Computed values

ordered YSc₀.₅In₀.₅N₂ (space group C2/m); PET-OMat-S (machine-learned potential); atomic volume 14 Å^3/atom
iridium(III) bromide (space group C2/m); SevenNet-0+D3(BJ) (machine-learned potential); atomic volume 26 Å^3/atom; vs measured: volume 25.96 Å³/atom (diffraction)
ordered AgGaSe₁.₅S₀.₅ (space group C2); MACE-MPA-0 (machine-learned potential); atomic volume 25 Å^3/atom
ordered Cd₀.₇₅Hg₀.₂₅S₀.₂₅Te₀.₅Se₀.₂₅ (space group Cm); PET-OMat-S+D3(BJ) (machine-learned potential); atomic volume 31 Å^3/atom
NaCl-type tin telluride; r2SCAN+rVV10; atomic volume 32 Å^3/atom; vs measured: volume 31.55 Å³/atom (diffraction)
ordered GeS₀.₂₅Se₀.₂₅Te₀.₅ (space group Pm); rev-vdW-DF2; atomic volume 25 Å^3/atom
ordered BiSeI₀.₂₅Br₀.₇₅ (space group Pm); MS2 (remark: doubtful: it relaxed to a cell whose proportions differ from the given one's by over 8%); atomic volume 32 Å^3/atom
cesium tetrabromoaluminate (space group Pnma); PBEsol; atomic volume 37 Å^3/atom; vs measured: volume 38.05 Å³/atom (293 K, diffraction)